DFT results

GaAl5P3As3 (Pmm2) was studied in PET-OMAD-S (machine-learned potential), where its volume per atom equals 21.6 Å3/atom.
tetragonal Sc2PSe (No. 123) was studied in TPSS, where its volume per atom equals 19.5 Å3/atom.
rhombohedral AlInPSb (No. 160) was studied in r²SCAN, where its volume per atom equals 27.5 Å3/atom.
Within HSE06, orthorhombic WO3 (No. 60) (+0.5% uniaxial strain along [100]) is found to have a volume per atom of 13.8 Å3/atom. Measurements on unstrained WO3 (P21/c) find a volume of 13.22 Å³/atom (diffraction).
rock-salt ScS (No. 225) was studied in rev-vdW-DF2, where its volume per atom equals 17.4 Å3/atom. Experimentally, it has a volume of 17.23 Å³/atom (diffraction).
rhombohedral ordered Cd0.4Zn0.6O (No. 160) was studied in PBEsol, where its volume per atom equals 13.4 Å3/atom.
Within AM05, Ni4SeO3 (I-42m) is found to have a volume per atom of 11.5 Å3/atom.
L12 TiNi3 (Pm-3m) was studied in WC, where its volume per atom equals 11.2 Å3/atom. When TiNi3 (P63/mmc) is measured, the volume is 11.67 Å³/atom (diffraction).